Simulation summary

SnSi$_2$ (I4/mmm) was studied in PBEsol, where its electronic DOS in a window of about ±0.2 eV centered on the Fermi energy equals 0.468 states/eV per atom and its mean magnitude of the group velocity on the Fermi surface equals 11.92 10⁵ m/s.

NbSiC$_2$ (P3m1) (+2.4% uniaxial strain along [0001]) was studied in r2SCAN, where its volume per atom equals 12 A^3/atom.

Si$_2$CO$_6$ (C2) was studied in MACE-MPA-0 (machine-learned potential), where its G$_{VRH}$ equals 68.37 GPa and its modulus of elasticity (Hill average) equals 163.5 GPa.

Within rev-vdW-DF2, Sc$_2$CH$_2$ (I-4m2) is found to have an effective mass of electrons of 2.11 m_e.

Within r2SCAN, Al3As2Sb (I-4m2) (-0.75% uniaxial strain along [001]) is found to have an average strain perpendicular to the loading direction of 0.243 %.

Within revTPSS, LiScSTe (Pmm2) is found to have a volume per atom of 22 A^3/atom.

Within PBEsol, HfZr$_3$O$_8$ (I-42m) is found to have a lattice constant a of 5.056 Å, a c lattice constant of 10.32 Å, a crystal density of 7.306 g/cm3 and a ⟨d$_{NN}$⟩ of 2.066 Å.

Cd$_2$TiMnO$_6$ (P4/mmm) was studied in SevenNet-l3i5 (machine-learned potential) (remark: without LO-TO splitting), where its top zone-centre optical mode equals 668 cm⁻¹.

In the lab, PbSe (Fm-3m) shows a formation enthalpy of -99.5 kJ/mol (298.15 K, recalculated from 473-573 K data, electrochemical cell). PbSe (Cmcm) was studied in revPBE (remark: doubtful: it includes the strain energy of another functional's geometry), where its E$_f$ equals -0.5 eV/atom.

LiInNCl (R3m) was studied in PET-OMat-S (machine-learned potential) (remark: doubtful: it includes the strain energy of another functional's geometry), where its E$_f$ equals -0.7 eV/atom.

Na$_2$Mn$_3$AsO$_8$ (R-3m) was studied in r2SCAN, where its net spin moment equals 0.0 μ_B/atom.

Within SevenNet-0 (machine-learned potential), TiSiO4 (P63mc) is found to have an E$_f$ of -3.0 eV/atom.

Experiment gives LiNbO3 (R3c) a volume of 10.63 Å³/atom (293 K, diffraction). LiNbO3 (P21/c) was studied in PBEsol, where its volume per atom equals 12 A^3/atom.

TaAl$_5$ (P-3m1) was studied in PBE, where its electronic DOS in a window of about ±0.4 eV centered on the Fermi energy equals 0.471 states/eV per atom.

Within PBEsol, Sr2TiCoO6 (P4/mmm) (+3% uniaxial strain along [001]) (remark: doubtful: the k-mesh, or the interpolation on it, may be too coarse) is found to have a net spin moment of 0.2 μ_B/atom.

Within PET-OMat-S (machine-learned potential), FePtNi$_6$ (Pmm2) is found to have an incompressibility of 190 GPa.

Within PBEsol, yttrium orthoferrite (R-3c) is found to have a net spin moment of 0.5 μ_B/atom.

Co$_2$GeSi (P2$_1$/m) was studied in optB88-vdW, where its net spin moment equals 0.1 μ_B/atom.

Within PBEsol, Ga$_2$PAs (F-43m) is found to have an E$_f$ of -0.4 eV/atom.

Within r2SCAN, half-Heusler MnPtSb (remark: without LO-TO splitting) is found to have a top zone-centre optical mode of 183 cm⁻¹.

Within vdW-DF-C09, GaAl$_2$B$_3$N$_6$ (Cm) is found to have a volume per atom of 9 A^3/atom.

Within LDA, MgGeO$_2$ (C2/m) (remark: doubtful: it relaxed to a cell whose proportions differ from the given one's by over 8%) is found to have a volume per atom of 15 A^3/atom.

Within PBE+D3(BJ), Ti$_2$Se$_2$STe (P3m1) (at 4 GPa) is found to have a Fermi-level density of states of 0.643 states/eV per atom.

ScTiAl$_2$O$_6$ (R3) was studied in PBEsol, where its lattice constant a equals 5.019 Å, its c lattice constant equals 13.26 Å, its crystal density equals 4.182 g/cm3 and its ⟨d$_{NN}$⟩ equals 1.907 Å.